Simulation summary

cubic Au₂ZnGa₃ [Pn3̄m]; HSE12s; bulk modulus 88 GPa
trigonal CaPb₂S₃ [P3̄m1], in the unit cell of CaSn₂S₃; r2SCAN; bulk modulus 72 GPa
rhombohedral ZnGa₂GeO₆ [R3]; SevenNet-l3i5+D3(BJ) (machine-learned potential); bulk modulus 196 GPa
Si24H56BiI9N4 [P-1]; PBEsol; bulk modulus 3 GPa
monoclinic CaPbCu₄O₆ [P2₁/m]; SevenNet-l3i5 (machine-learned potential); bulk modulus 58 GPa
Hf2TiGeO8 [Cmmm]; MACE-MPA-0 (machine-learned potential); bulk modulus 199 GPa
PbLaFeSnO6 [Pc]; PBEsol (remark: not the ground state); bulk modulus 162 GPa
Mg2Ge2S3Se [R-3m]; PET-OMat-S (machine-learned potential); bulk modulus 65 GPa
IrCu4Ag4 [I4/mmm]; PET-OMat-S (machine-learned potential); bulk modulus 129 GPa
LaPdSn4 [Cmcm]; PET-OMAD-S (machine-learned potential); bulk modulus 68 GPa
delta-WN [P-6m2]; PET-OMAD-S (machine-learned potential); bulk modulus 360 GPa; vs measured: bulk modulus = 342 GPa (powder, hydrostatic volume compression)
tetragonal CoNi₁₂Cu₃ [P4/mmm]; PBEsol; bulk modulus 218 GPa
trigonal Cu₂TiN₂ [P3̄m1]; r2SCAN; bulk modulus 192 GPa
Y5Zr3N8 [R-3m]; PBEsol; bulk modulus 208 GPa
rhombohedral Pb₂GeI₆ [R3̄m]; rVV10; bulk modulus 18 GPa
tetragonal HgIrLi₂ [I4/mmm]; PET-OMat-S (machine-learned potential); bulk modulus 86 GPa
Sc4AlSiNO8 [P21/c]; MACE-MPA-0 (machine-learned potential); bulk modulus 144 GPa
tetragonal ordered Mg₀.₂₅Cd₀.₂₅Hg₀.₅Se [P4mm]; PET-MAD-S 1.6 (machine-learned potential); bulk modulus 60 GPa
trigonal Ni₂RhAl₃ [P3m1]; PBEsol; bulk modulus 155 GPa
CsRbPdSi2 [P3m1]; r2SCAN; bulk modulus 19 GPa
HfNAt [Pmmn]; vdW-DF2; bulk modulus 36 GPa
tetragonal NiAg₄ [I4/mmm]; EAM (force field); bulk modulus 109 GPa
TaHf7N4 [P3m1]; MACE-MPA-0 (machine-learned potential); bulk modulus 203 GPa
Zr4CrAlN2 [P-6m2]; MACE-MPA-0 (machine-learned potential); bulk modulus 94 GPa
rhombohedral TiW₂Mo₄Al [R3m], R3m site ordering, fraction of unlike pairs = 75%; PET-OMat-S (machine-learned potential); bulk modulus 217 GPa
HgBe7S5Se3 [P3m1]; SevenNet-0 (machine-learned potential); bulk modulus 69 GPa
YMnNiP2 [I-4m2]; MACE-MPA-0 (machine-learned potential); bulk modulus 117 GPa
rhombohedral Lu₂SiSe [R3̄m]; HISS; bulk modulus 72 GPa
trigonal MoCrGaC [P3̄m1]; PBEsol; bulk modulus 197 GPa
cubic Ta₃Ru [Pm3̄n]; r2SCAN; bulk modulus 244 GPa
tetragonal FePt₈ [I4/mmm]; EAM (force field); bulk modulus 285 GPa
monoclinic Cu₂HgSiSeTe₃ [Cc]; PET-MAD-S 1.6 (machine-learned potential); bulk modulus 48 GPa